{"compound": "Er2Al(201) slab", "space_group": "Pnma", "method": "DFT-r2SCAN", "surface energy per unit area [J m⁻²]": 1.32}
{"compound": "bcc Re", "observed": "Re (P63/mmc): volume = 14.71 Å³/atom (diffraction)", "method": "DFT-r2SCAN", "mean atomic volume [Å³ per atom]": 14.8}
{"compound": "Ti2SiC(10-10) slab", "space_group": "P63/mmc", "method": "DFT-PBEsol", "surface energy per unit area [J m⁻²]": 2.12}
{"compound": "Th2Tl", "space_group": "I4/mcm", "system": "(101) surface", "method": "DFT-PBEsol", "surface energy per unit area [J m⁻²]": 1.19}
{"compound": "Sc3SiTe2(10-1) slab", "space_group": "C2/m", "method": "DFT-r2SCAN", "work function [eV]": 3.67}
{"compound": "Sr3CaHf4O12", "space_group": "Pm", "method": "DFT-HSE06", "calculated direct band gap [eV]": 5.91, "D_calc [g/cm3]": 7.47, "energy above the convex hull of competing phases [meV/atom]": 7}
{"compound": "La2NiSb", "space_group": "Pnma", "method": "r2SCAN+rVV10", "B0 [GPa]": 58}
{"compound": "LuScN2", "space_group": "R-3m", "method": "a fit to the RPA's screening (on r2SCAN's bands)", "screening wave vector [Å⁻¹]": 1.47}
{"compound": "ErFeRu", "space_group": "Imma", "method": "DFT-r2SCAN", "G-modulus [GPa]": 45, "Young's modulus (Y) [GPa]": 123}
{"compound": "MnPt3B(100) slab", "space_group": "Pm-3m", "method": "DFT-r2SCAN", "work function [eV]": 5.41}
{"compound": "In31RuTe16S32", "space_group": "Cm", "system": "(20-1) surface", "method": "r2SCAN+rVV10", "surface energy per unit area [J m⁻²]": 0.56}
{"compound": "YInSe3", "space_group": "Cmc21", "method": "G₀W₀@r2SCAN", "calculated Eg^QP (G₀W₀) [eV]": 2.61}
{"compound": "Mg8Tl(110) slab", "space_group": "I4/mmm", "method": "DFT-r2SCAN", "surface energy per unit area [J m⁻²]": 0.74}
{"compound": "Pd6Ag5Sb(123) slab", "space_group": "Immm", "method": "RPBE", "Ead of O using RPBE [eV]": 1.82}
{"compound": "thortveitite-type Sc2Ge2O7", "space_group": "C2/m", "method": "DFT-HSE06", "calculated direct band gap [eV]": 6.32}
{"compound": "Cu2CdGeTe3S(001) slab", "space_group": "Cm", "method": "DFT-r2SCAN", "remark": "may be polar", "surface energy per unit area [J m⁻²]": 0.70}